First-principles data

| crystal | symmetry | system | experiment | method | calculated energy band gap [eV] |
|---|---|---|---|---|---|
| ZrSiO₄ | R3̄m | - | ZrSiO4 (I41/amd): band gap 7.1 eV (estimate from synchrotron-excited luminescence spectra) | RPBE | 3.99 |
| Ca₂CdZnO₄ | Pm | - | - | HSE06@PBE | 2.88 |
| ordered In₁.₅Ga₀.₅O₃ | R3 | - | - | HSEsol | 2.60 |
| ordered Sn₀.₅Si₀.₅O₂ | I4̄m2 | - | - | GW (G0W0 from PBE) | 4.06 |
| AgNbS3 | R3 | R3 order with 50% unlike pairs | - | HSE06@PBE | 0.83 |
| GeHfO₄ | Cmmm | -1.6% strain applied along the [001] axis | - | HSE06@PBE | 3.25 |
| Hf5SiN8 | R-3m | - | - | HSE06@PBE | 2.24 |
| Cd₂Zn₂S₃Se | P3m1 | +1.5% strain applied along the [0001] axis | - | PBE+D4 | 1.08 |
| ScVCd | I4mm | - | - | PBEsol | 0.00 |
| K₃TaNb₂O₉ | P4/mmm | [001], [110] shear strain component = +2.25% | - | r2SCAN | 1.96 |
| HfSi3O8 | P3 | on the lattice of GeSi3O8 | - | RPBE | 5.65 |
| Zr₂NbSnTe₈ | P2/m | - | - | PBE | 0.00 |
| Hf₃SiO₈ | C2/m | - | - | HSE06 | 4.37 |
| MgScSe2I | I-4m2 | - | - | HSE06 | 2.68 |
| Al3SbPAs | P3m1 | - | - | LDA | 0.47 |
| AlBN₂ | P3m1 | - | - | LDA | 4.03 |
| NiPt | Pm3̄m | - | Pt0.5Ni0.5 (alloy, disordered fcc, Fm-3m): band gap 0 eV (a metal, no gap) | rSCAN | 0.00 |
| BaCaTi2O6 | P4/mmm | - | - | PBEsol | 1.82 |
| GeO₂ | I4̄m2 | (100)-plane biaxial strain: +2% | unstrained GeO2 (rutile, P42/mnm): band gap 4.68 eV | LDA | 4.11 |
| RuIr | R3̄m | - | - | LAK | 0.00 |
| WMoS2Te2 | P-6m2 | +1.6% biaxial strain in the (10-10) plane | - | PBE | 0.00 |
| B₂NSb | P3m1 | - | - | HSEsol | 0.00 |
| Pb2GaNbO6 | P4/mmm | - | - | PBE | 1.29 |
| layered LiCoO₂ | R3̄m | - | - | PBEsol | 0.86 |
| ordered In₀.₅Al₀.₅N | Cm | (001)-plane biaxial strain: +1.6%, cell clamped out of plane | In0.5Al0.5N (alloy, wurtzite, P63mc): optical gap 2.56 eV (film, sputtered on sapphire, degenerate n-type 10^20-10^21 cm-3, Burstein-Moss shifted) | HSE06@PBE | 2.11 |
| Li₂ZrN₂ | P3̄m1 | +3% strain applied along the [112̄0] axis | - | HSE06@PBE | 2.93 |
| Na₂H₆SnO₆ | - | sheet | - | PBE+D3(BJ) | 3.99 |
| MnCd₃SeTe₃ | Amm2 | at a pressure of 4 GPa | - | HSE06 | 1.59 |
| HCoSe₂ | Cmcm | at a pressure of 2.5 GPa | - | PBEsol | 0.00 |
| Heusler MnFe₂Si | - | - | - | WC | 0.00 |
| TiSnPt₂S₈ | C2/m | (001)-plane biaxial strain: +3.6% | - | PBE | 0.31 |
| kochkarite (PbBi₄Te₇) | - | (0001)-plane biaxial strain: +0.75% | unstrained PbBi4Te7 (P-3m1): band gap 0.2 eV | optB86b-vdW | 0.29 |